With HSE06 hybrid DFT, we obtain for the scheelite NbGdO4(001) surface (5.5 Å film) a valence band maximum below the vacuum level of 8.16 eV. With r²SCAN+rVV10, we obtain for Cd substituting for In (site 2 of 2) in In2Ga5P7 (Cm) (1 in 4) (remark: doubtful) an energy of substitution of 1.07 eV. Calculations on neutral V_Si (9-fold site) in trigonal ReTaSi (#157) (27-atom cell, from the pure elements) with r²SCAN+SOC yield a defect formation energy of 1.46 eV. Calculations on neutral Ge_Sc in orthorhombic ScGe3 (#63) (32-atom cell, Ge-rich) with PET-OMat-S (machine-learned potential) yield a defect formation energy of 1.89 eV. Calculations on a (110) slab of Al2NiRh (about 12 Å thick, with Ga for the outermost Al) with HSE06 hybrid DFT yield an electron work function of 4.86 eV. Calculations on the monoclinic Ni5Pt2Fe2(001) surface (#12) (12.5 Å film) with r2SCAN meta-GGA yield an electron work function of 5.06 eV. With HSE06 hybrid DFT, we obtain for neutral V_Bi in orthorhombic Ca5Si2Bi (#69) (32-atom cell, from the pure elements) (remark: doubtful: it includes the strain energy of another functional's geometry) a defect formation energy of 3.28 eV. With DFT (PBEsol), we obtain for orthorhombic Cu2PtY3CdMg2 (#38) a formation energy per atom of -0.45 eV per atom. Calculations on post-perovskite MgGeO3 with HISS+SOC yield a calculated lowest direct bandgap of 5.994 eV. In the lab, MgGeO3 (Pbca) shows an optical gap of 5.68 eV (polycrystal, 295 K, diffuse reflectance). Calculations on the tetragonal Ag5MgCa(100) surface (#119) (7.1 Å film) with MGGAC (remark: doubtful) yield an electronic DOS in a window of about ±0.2 eV centered on the Fermi energy of 0.292 states/eV per atom. Calculations on a (11-20) film of InGa4Bi (about 7 Å thick, with Ge for the outermost Ga) with N12 (remark: doubtful) yield an electron work function of 3.70 eV. With r²SCAN+rVV10, we obtain for tetragonal RhNbTaTi (#99) an electronic DOS in a window of about ±0.4 eV centered on the Fermi energy of 0.757 states/eV per atom. Calculations on LaCuRuGe2 (F222) with r2SCAN meta-GGA yield a bulk elastic modulus of 107 GPa. With N12, we obtain for the orthorhombic Al5NiRh6(010) surface (#65) (18.8 Å film) an electron work function of 4.60 eV. Calculations on the orthorhombic In4ZnCa(110) surface (#63) (4.3 Å film) with HISS yield a calculated energy band gap of 0.00 eV. Calculations on LaPdIn4 (P21/m) with rev-vdW-DF2 yield an electronic DOS in a window of about ±0.4 eV centered on the Fermi energy of 0.374 states/eV per atom. Calculations on a neutral Se vacancy (next to 1 Hf and 2 Ti) in a sheet of HfTiVSe6 (27-atom cell) with DFT (PBEsol) yield an electronic DOS in a window of about ±0.4 eV centered on the Fermi energy of 0.441 states/eV per atom, a spin polarisation near the Fermi level of 31.09 %, a total magnetization of the cell of 4.734 μ_B and a highest spin moment of any atom of 1.275 μ_B. With HSE06 hybrid DFT, we obtain for Fe_Pd in CdI2-type PdTe2 (1 in 9) (remark: doubtful: it includes the strain energy of another functional's geometry) an energy of substitution of 1.59 eV. With SevenNet-l3i5 (machine-learned potential), we obtain for the (001) surface of Gd2ZrO5 (Cmcm) (10.9 Å film) an E_surf of 1.07 J/m^2. Calculations on monoclinic Ga2MgSe3Te (#5) with HSE06 hybrid DFT yield a lattice constant a of 8.235 Å, a lattice parameter b of 11.08 Å, a lattice parameter c of 8.408 Å, a theoretical density of 4.576 g/cm^3, an avg. NN distance r_NN of 2.478 Å and a β angle of the conventional unit cell of 90.92 degrees. With r2SCAN meta-GGA, we obtain for neutral V_Na in orthorhombic NaHSe (#40) (24-atom cell) a total magnetization of the cell of 1 μ_B and a highest spin moment of any atom of 0.040 μ_B. With r2SCAN meta-GGA, we obtain for orthorhombic GaNb3C (#63) (remark: doubtful: two programs disagree under PBEsol) an imaginary part of the refractive index at 589 nm of 3.123. Calculations on a two-dimensional (2D) nanosheet of monoclinic Sn2MoHfSe8 (#12) (1 layer) with DFT (PBEsol) (remark: not the ground state) yield an electronic DOS in a window of about ±0.2 eV centered on the Fermi energy of 0.550 states/eV per atom and a highest spin moment of any atom of 0.000 μ_B. With RS-DDH, we obtain for rhombohedral SnTlCl3 (#148) a calculated width of the largest electronic gap close to E_F of 4.817 eV and a calculated HOMO-LUMO energy gap ΔE_HL of 4.817 eV.